Simulation summary

CuAu-I ordered In0.5Ga0.5As, +3% [001] uniaxial strain, lateral dimensions fixed by HSE => calculated lowest direct bandgap 0.411 eV, strain energy 6.848 meV atom⁻¹, axial stress under uniaxial loading (tensile positive) 2.917 GPa; vs experiment: unstrained In0.5Ga0.5As (alloy, F-43m): band gap = 0.81 eV
InKO2 (P63/mmc, #194) by AM05 => calculated lowest direct bandgap 2.358 eV
GeBr4 (I-42m, #121) by M06-SX => calculated lowest direct bandgap 4.964 eV
ZrSnPtS6 (P3m1) by DD-RSH-CAM => calculated lowest direct bandgap 2.050 eV
Zn3CaBa2O3S3 (R3, #146), (0001) biaxial strain, ε = -4.5% by HSE => calculated lowest direct bandgap 3.992 eV
chalcopyrite MgSnAs2 (I-42d) by PBE0@PBE => calculated lowest direct bandgap 1.765 eV
WTe2 (R3m, #160) by HSE => calculated lowest direct bandgap 1.603 eV
CdCu2SiSe4 (I-42m, #121) by PBEsol+D3(BJ) => calculated lowest direct bandgap 0.448 eV
α-PbO, ε_[001] = -1.5%, uniaxial by HSE => calculated lowest direct bandgap 3.329 eV; vs experiment: unstrained PbO (P4/nmm): smallest direct gap = 2.84 eV (300 K, optical absorption)
HfY2MgO6 (R-3, #148), at the lattice parameters of MgLa2HfO6 by GGA-PBEsol => calculated lowest direct bandgap 4.132 eV
ordered In1.5Al0.5AsBi (Fmm2, #42) by MGGAC => calculated lowest direct bandgap 0.160 eV
KLaS2 (R-3m), -3% uniaxial strain along [1-100] by r²SCAN => calculated lowest direct bandgap 3.126 eV
As2GaN3 (P3m1) by HSE (remark: doubtful: it relaxed to a cell whose proportions differ from the given one's by over 8%) => calculated lowest direct bandgap 1.413 eV
InAlB2As4 (Pmm2) by r²SCANh => calculated lowest direct bandgap 0.953 eV
SrBaB2Se5 (P1, #1) by HSE => calculated lowest direct bandgap 2.961 eV
ZnMg2O3 (I4/mmm, #139), ε_[001] = -1.6%, uniaxial by GGA-PBEsol => calculated lowest direct bandgap 3.446 eV
ordered Ba0.5Ca0.5BiO2I (Amm2, #38) by HSEsol => calculated lowest direct bandgap 4.086 eV
GaAlB2P4 (Amm2), on the lattice of GaAlB2As4 by HISS+SOC => calculated lowest direct bandgap 2.053 eV
ordered In0.5Al1.5NP (Cm, #8), at the lattice parameters of InAl3N2As2 by HSEsol (remark: doubtful) => calculated lowest direct bandgap 0.516 eV
ordered Mg0.25Cd0.75S (P-43m, #215), (001) biaxial strain, ε = -1.6% by HSE => calculated lowest direct bandgap 2.634 eV, strain energy 2.139 meV atom⁻¹, half-trace of the in-plane stress tensor (compression negative) -0.875 GPa
SnAg2MgS4 (P-42m, #111), (001) biaxial strain, ε = -1% by DSH => calculated lowest direct bandgap 2.254 eV
ordered WSe0.25Te1.75 (Cm, #8), ε_[001] = +0.8%, uniaxial by optB88-vdW => calculated lowest direct bandgap 0.864 eV
Ba2P2O7 (C2/m, #12) by BEEF-vdW => calculated lowest direct bandgap 5.036 eV
ordered In0.2Al0.8Sb0.2As0.8 (Imm2, #44) by HSE => calculated lowest direct bandgap 1.652 eV
TiCs2F4Cl2 (C2/m, #12) by GGA-PBEsol => calculated lowest direct bandgap 3.456 eV
Zr3S2Se4 (P-3m1, #164), (0001) biaxial strain, ε = -1% by SCAN+rVV10 => calculated lowest direct bandgap 0.944 eV
MgBa2S2Br2 (I4/mmm, #139), (100) biaxial strain, ε = +1% by r²SCAN => calculated lowest direct bandgap 3.263 eV
ordered CuGaSe1.5Te0.5 (C2, #5), under +3.6% shear between [100] and [010] by DD-r²SCANH+SOC => calculated lowest direct bandgap 1.095 eV
bixbyite In2O3 (Ia-3, #206) by evGW0@PBEsol => calculated lowest direct bandgap 1.861 eV; vs experiment: band gap = 2.7 eV
A-type Y2O3 (P-3m1, #164), (0001) biaxial strain, ε = +2.4% by mBEEF => calculated lowest direct bandgap 5.244 eV; vs experiment: unstrained Y2O3 (Ia-3): band gap = 5.6 eV (approximate)
Sn3S2BrCl (Cm) by HSE => calculated lowest direct bandgap 1.152 eV
rock-salt CaO (Fm-3m, #225), (110) biaxial strain, ε = -1% by PBEsol0 => calculated lowest direct bandgap 6.333 eV, strain energy 2.261 meV atom⁻¹, half-trace of the in-plane stress tensor (compression negative) -2.695 GPa; vs experiment: unstrained CaO (Fm-3m): smallest direct gap = 7.08 eV (assigned to Γ though others put the least direct gap at X, at an unstated temperature)